Calculated properties

At the r²SCAN+rVV10 level, W2SSe3 [P-1] shows a lowest ω_opt(Γ) (< 0 if imaginary) of 107.8 1/cm.
At the PET-OMat-S (machine-learned potential) level, Ti2VSi3 [Amm2] (biaxial ε_∥ = +1.6%, (100) plane) shows an energy relative to the unstrained structure of 3.490 meV/atom and an average in-plane normal stress (+ tensile, − compressive) of 2.460 GPa.
According to LDA, In2GaN3 [P-3m1] (+1.5% strain along [0001], no Poisson relaxation) has an energy relative to the unstrained structure of 2.820 meV/atom and a uniaxial tensile stress (negative in compression) of 6.077 GPa.
According to SevenNet-0 (machine-learned potential), Rb2LaYO4 [P2/m] has a formation energy per atom of -2.7 eV per atom.
At the PBEsol level, YNi2Ge [R-3m] shows a direction-averaged ρλ of 9.263 10⁻¹⁶ Ω m², an in-plane ρλ product of 7.700 10⁻¹⁶ Ω m², a c-axis resistivity scaling figure of merit (ρ_0λ) of 15.59 10⁻¹⁶ Ω m², a Poisson's ratio (Hill) of 0.323, a polycrystalline longitudinal sound velocity of 4.902 km/s and a polycrystalline shear wave velocity of 2.506 km/s.
According to SevenNet-0 (machine-learned potential), Hf4AgCu [P4/mmm] has a lowest ω_opt(Γ) (< 0 if imaginary) of 44.85 1/cm.
At the PET-MAD-S 1.6 (machine-learned potential) level, SrAgSi3 [I4mm] (biaxial ε_∥ = +1.2%, (110) plane) shows a lowest ω_opt(Γ) (< 0 if imaginary) of 89.56 1/cm.
At the PBEsol level, TiRu2PtAl2 [Cmmm] shows a bulk modulus of 223 GPa.
At the HSE06 level, Sr4HfPbO8 [P2/m] shows a frequency of the highest optical mode at Γ in the computed cell of 635.4 1/cm and an energy of mixing ΔE_mix (reference states: Sr2HfO4 and Sr2PbO4, both in space group Pbam) of 4.450 meV/atom.
According to r²SCAN+SOC, BeAg2GeTe4 [I-42m] has a V/N of 29 Å3/atom.
At the r²SCAN+D3(BJ) level, Mo2Se3Te [P-6m2] shows a calculated minimum direct band gap of 0.749 eV. Experimentally, Mo2Se3Te (alloy, P63/mmc) has an optical gap of 1.42 eV (1 layer, photoluminescence peak).
According to r2SCAN, W3NbC2Si2 [P3m1] has a formation energy per atom of -0.1 eV per atom.
According to SevenNet-l3i5 (machine-learned potential), IrIn2 [P4/mmm] (remark: doubtful: it relaxed to a cell whose proportions differ from the given one's by over 8%) has an arithmetic mean of the Voigt and Reuss shear moduli of 23.15 GPa, a Hill-averaged Young's modulus of 63.63 GPa, a C11 of 115.1 GPa, a C12 of 85.50 GPa, a C13 of 56.08 GPa and a C33 of 136.0 GPa.
At the HSE06 level, MnPtNi4 [Cmmm] (-0.75% axial strain in the [100] direction) shows a density of states within about 0.2 eV of the Fermi energy of 0.288 states/eV per atom, a spin polarization near the Fermi level of -25.55 %, a maximum site-projected spin moment of 4.164 μ_B, an energy relative to the unstrained structure of 0.295 meV/atom and a uniaxial tensile stress (negative in compression) of -0.920 GPa.
At the r2SCAN level, Ga4NP2As [Pmm2] shows a formation energy per atom of -0.4 eV per atom.
According to r2SCAN, SrBaSSe [R3m] (remark: without LO-TO splitting) has a top zone-centre optical mode of 201 1/cm.
At the r2SCAN level, In4AsP3 [Pm-3m] (-2% axial strain in the [110] direction) shows a lowest ω_opt(Γ) (< 0 if imaginary) of 44.09 1/cm.
According to PBEsol, KMgBi [P4/nmm] has a frequency of the highest optical mode at Γ in the computed cell of 248.8 1/cm.
According to AM05, HfPb2SiO8 [I-4m2] (remark: doubtful: it includes the strain energy of another functional's geometry) has a formation energy per atom of -1.7 eV per atom.
At the PBEsol level, InAl2P3 [I-4m2] (+2% axial strain in the [001] direction) shows an energy relative to the unstrained structure of 1.954 meV/atom and a uniaxial tensile stress (negative in compression) of 1.483 GPa.
At the HSE06 level, TaWMo2P4 [Fmm2] shows a formation energy per atom of -0.8 eV per atom.
According to PBEsol, Na2AcYTeS3 [Pm] (remark: doubtful) has a hole eff. mass (directional harmonic avg.) of 0.536 m0.
At the r2SCAN level, K2ScInI4Br2 [P-1] shows a V/N of 41 Å3/atom.
At the HSE06+BSE level, LaY2LuO6 [P3m1] (remark: doubtful) shows a lowest direct exciton binding energy of 0.630 eV and a n_BSE(589 nm) of 2.077.
At the PBEsol level, Cd4ZnS3Se2 [Imm2] shows a formation energy per atom of -0.6 eV per atom.
According to r²SCAN+SOC, Bi2Te5 [C2/m] has a density of states within about 0.2 eV of the Fermi energy of 0.121 states/eV per atom.
According to PET-OMat-S (machine-learned potential), Na2In2SeTe3 [C2] has a V/N of 38 Å3/atom.
According to PBEsol, WMoSi2 [P4mm] has a density of states within about 0.2 eV of the Fermi energy of 0.308 states/eV per atom, a mean magnitude of the group velocity on the Fermi surface of 4.257 10⁵ m/s, an arithmetic mean of the Voigt and Reuss shear moduli of 163.1 GPa, a Hill-averaged Young's modulus of 400.5 GPa, a C11 of 378.2 GPa and a C12 of 169.8 GPa.
According to r2SCAN, RbCdBiI6 [P312] has a lowest ω_opt(Γ) (< 0 if imaginary) of 21.32 1/cm, a mean electronic dielectric constant ε_∞ of 4.047, a directionally averaged long-wavelength refractive index of 2.012 and an extraordinary minus ordinary refractive index of -0.261.
According to PET-OMat-S (machine-learned potential), La3Bi6SbAs2 [C2/m] (-1% biaxial strain in the (010) plane) (remark: doubtful: it relaxed to a cell whose proportions differ from the given one's by over 8%) has a V/N of 29 Å3/atom.
At the MS1 level, ZnScSe2 [P4/mmm] shows a density of states within about 0.2 eV of the Fermi energy of 0.402 states/eV per atom and a mean magnitude of the group velocity on the Fermi surface of 6.535 10⁵ m/s.
According to r²SCANh, Zn3Sn2SiP6 [C2] has a V/N of 21 Å3/atom.